Ni6FeMn (space group P4/mmm), pressure: 8 GPa by GGA-PBEsol => relative change in volume ΔV/V0 -3.459 %
silver thioarsenate (space group Pmn21), pressure: 2 GPa by PET-OMat-S+D3(BJ) (machine-learned potential) => atomic volume 20.8 Å3/atom [observed: Ag3AsS4 (Pmn21) at ambient pressure: volume 22.33 Å³/atom (diffraction)]